Computed values

With rev-vdW-DF2, we obtain for Ga4As (P-43m) a formation energy of 0.15 eV per atom.
Calculations on tetragonal PbTiO3 (P4mm) with PET-OMat-S+D3(BJ) (machine-learned potential) yield a volume of 12.9 Å³ per atom. Experimentally, it has a volume of 12.63 Å³/atom (diffraction).
Calculations on BAlN2 (P-4m2) with PET-MAD-S 1.6 (machine-learned potential) yield a formation energy of -1.14 eV per atom.
Calculations on Rb2LiRhBr6 (P-3m1) with DFT (PBEsol) yield a theoretical smallest direct gap of 1.416 eV.
With DFT (PBE), we obtain for TaNb3W4Mo4 (Cm) (+1.5% strain applied along the [100] axis) (remark: doubtful: the k-mesh, or the interpolation on it, may be too coarse) a density of states within about 0.4 eV of the Fermi level of 0.575 states/eV per atom.
With r2SCAN+D3(BJ), we obtain for NbMo3Se8 (Pmm2) (-3% uniaxial strain along [001]) a volume of 20.4 Å³ per atom.
Calculations on Sr2Ge2As3Cl3 (Cm) with DFT (PBE) yield a volume of 28.0 Å³ per atom.
Calculations on WHfO4 (Pnc2) with SevenNet-0 (machine-learned potential) yield a volume of 12.5 Å³ per atom.
Calculations on a nanosheet of NbWReS6 (in-plane εxx = εyy = +3.6%) with DFT-LDA yield a theoretical band gap of 0.56 eV.
Calculations on AgCuAs2Te2 (Pmn21) with DFT (PBE) yield a density of 5.779 g/cm³, a mean distance to the nearest neighbour of 2.528 Å, a lattice constant a of 4.294 Å, a lattice constant b of 12.85 Å, a lattice constant c of 6.004 Å and a mean distance from the Te site to its 4 nearest neighbours of 2.670 Å.
Calculations on Pb2HfTiSe6 (Pmm2) with DFT (r2SCAN) (remark: doubtful) yield a hole mass (harmonic mean over directions) of 0.457 m_e.
With PBE+U, we obtain for cubic Laves phase yttrium dialuminide a volume of 20.3 Å³ per atom.
Calculations on MgHf2O5 (Cmcm) (under 2.5 GPa) with DFT-LDA yield a theoretical band gap of 4.83 eV.
With hybrid DFT (HSE06), we obtain for La2TiGaO6 (P4/mmm) (under 10 GPa) a theoretical band gap of 0.00 eV.
With MACE-MPA-0 (machine-learned potential), we obtain for AlSi2NbO8 (I-4m2) a volume of 10.1 Å³ per atom.
Calculations on InCrV2O8 (C2/m) with DFT (PBEsol) yield a largest spin moment on one atom of 2.634 μB.
With PBE+D3(BJ), we obtain for AlBNAs (P-6m2) (ε_biax = -0.5% in the (0001) plane) a theoretical band gap of 0.56 eV.
With revPBE+D3(BJ), we obtain for GaAl3As4 (Cm) (+1.5% shear deformation between [001] and [010]) a mean electron effective mass of 0.14 electron masses.
With DFT (PBE), we obtain for hafnium silicate (F-43m) a bulk modulus of 107 GPa.
With AM05, we obtain for TaTi2C2Si (P-6m2) (+0.8% strain applied along the [11-20] axis) a density of states within about 0.4 eV of the Fermi level of 0.358 states/eV per atom.
With DFT (r2SCAN), we obtain for Cu4Ag2GaSn (Amm2) (-2% biaxial strain in the (010) plane) a longest distance from Ag to its first shell of neighbours of 3.250 Å and a strain normal to the (010) plane of 3.490 %.
Calculations on Si2N2O (Cmc21) with DFT (PBEsol) yield a formation energy of -1.77 eV per atom. In experiments on Si2N2O (Cmc21), the formation enthalpy is -925 kJ/mol (sinoite, 298.15 K).
Calculations on LiNbO3-type zinc metastannate (R3c) with HSE06@PBE yield a theoretical smallest direct gap of 3.133 eV. Experimentally, it has a band gap of 3.4 eV.
Calculations on Pb3ZrTi2O9 (Pmm2) (ε_biax = +1% in the (100) plane) with DFT (r2SCAN) yield a theoretical band gap of 2.48 eV.
Calculations on NiCu2Al (P2/m) (ε_biax = +0.5% in the (001) plane) with PET-OMat-S (machine-learned potential) yield a volume of 12.1 Å³ per atom.
Calculations on BaCaTi2O6 (P4mm) with rigid-ion Morse (force field) (remark: doubtful: it relaxed to a cell whose proportions differ from the given one's by over 8%) yield a lowest optical phonon at the zone centre (negative if imaginary) of 87.93 cm⁻¹.
Calculations on TaNbP2 (Imm2) (ε_biax = +2% in the (001) plane) with rev-vdW-DF2 (remark: without LO-TO splitting) yield a highest zone-center phonon frequency of 391 cm⁻¹.
Calculations on CoAg2Cu (P2/m) (-1.6% biaxial strain in the (010) plane) with DFT (PBEsol) yield a net magnetic moment of 0.39 μB per atom.
Calculations on Ag2Cu3NiSn2 (Pm) (+3% strain applied along the [001] axis) with MACE-MPA-0 (machine-learned potential) yield an energy relative to the unstrained cell of 3.425 meV/atom and a uniaxial stress, positive in tension of 2.162 GPa.
Calculations on KLi6BiO6 (R-3m) (+0.5% strain applied along the [1-100] axis) with HSE06@PBE yield a theoretical smallest direct gap of 3.021 eV.
With PET-OMAD-S (machine-learned potential), we obtain for Ba3SrMo4O16 (P1) (-0.75% biaxial strain in the (010) plane) an energy relative to the unstrained cell of 0.636 meV/atom and a mean in-plane stress, positive in tension of -0.829 GPa.
With DFT (r2SCAN), we obtain for Co2Pd2GeSi3 (Pm) (remark: doubtful: it includes the strain energy of another functional's geometry) a formation energy of -0.41 eV per atom.